Simulation summary

Task: estimate the DFT-PBE result for orthorhombic tridymite (SiO2) in C2221.
Answer: computed band gap 5.62 eV
When SiO2 (phase not stated) is measured, the band gap is 8.95 eV.

Q: What does optB86b-vdW give for ScTaS₂ in P3̄m1 (+4.5% biaxial strain parallel to (112̄0))?
A: The computed band gap is 0.00 eV.

Q: What does DFT (r2SCAN) give for Sn₃Se₄Te₂ in P3̄m1 (-1% biaxial strain parallel to (0001))?
A: The computed band gap is 0.00 eV.

Task: estimate the PBE0@PBE result for w-boron nitride ([0001] axis strained by +2%, remaining dimensions unchanged).
Answer: computed band gap 7.21 eV
In the lab, unstrained BN (phase not stated) shows a band gap of 6.4 eV (300 K, indirect).

Q: What does DFT (r2SCAN) give for a 2D sheet of GeSb₂Se₂Te₂ (+2.4% in-plane biaxial strain) (remark: doubtful: the k-points may have missed a band edge, or a crossing of bands)?
A: The computed band gap is 0.45 eV.

Task: estimate the LAK result for ordered In₀.₁₂₅Ga₀.₇₅Al₀.₁₂₅N in P4̄2m (+2.4% biaxial strain parallel to (001)).
Answer: computed band gap 1.98 eV

Task: estimate the HSE06@PBE result for ordered InSe₀.₅S₀.₅ in R3m (+2.25% equibiaxial strain in (0001), other strain components zero).
Answer: computed band gap 0.65 eV

Q: What does GW (G0W0 from PBE) give for CsSrCl3 in Cm (+1.5% uniaxial strain along [100])?
A: The computed band gap is 7.60 eV.

Q: What does DFT (r2SCAN) give for omega-Ta in P6/mmm?
A: The computed band gap is 0.00 eV.
In the lab, Ta (Im-3m) shows a band gap of 0 eV (a metal, no gap).

Task: estimate the hybrid DFT (HSE06) result for 1T-hafnium disulfide in P3̄m1.
Answer: computed band gap 1.63 eV
As measured, it has a band gap of 2.0 eV (1T layered).

Q: What does DFT-PBEsol give for barium manganate(V) in R3̄m?
A: The computed band gap is 0.97 eV.

Q: What does hybrid DFT (HSE06) give for PbGeC₂ in P3m1 (keeping the PbSiC₂ lattice)?
A: The computed band gap is 1.25 eV.

Task: estimate the HSE06@PBE result for β-tin selenide (+0.8% biaxial strain parallel to (010)) (remark: doubtful).
Answer: computed band gap 0.77 eV
Experiment gives unstrained SnSe (Pnma) a band gap of 0.9 eV (indirect).

Q: What does GW (G0W0 from PBE) give for ordered Si₀.₅Ge₀.₅NF in Cmmm (6 GPa)?
A: The computed band gap is 3.15 eV.

Q: What does optB86b-vdW give for Fe3CoPd3Ni5 in Pmm2?
A: The computed band gap is 0.00 eV.

Task: estimate the DFT-PBE result for ordered In₀.₅Ga₀.₅As₀.₅P₀.₅ in R3m.
Answer: computed band gap 0.00 eV